Simulation summary

TiAlB4 [P6/mmm], 1 + 1 superlattice by PBEsol -> B$_{0}$ 222 GPa
CdI2-type GeI2 [P-3m1] by HSE06 -> calculated smallest direct gap 2.626 eV; vs experiment: band gap = 2.59 eV (optical measurement)
Rb2ZnSiTe4 [I-42m] by PBEsol -> E$_{form}$ -0.58 eV/atom
ordered CuAlSe$_{0.5}$S$_{1.5}$ [C2, No. 5] by PBEsol -> electron band mass 0.19 mₑ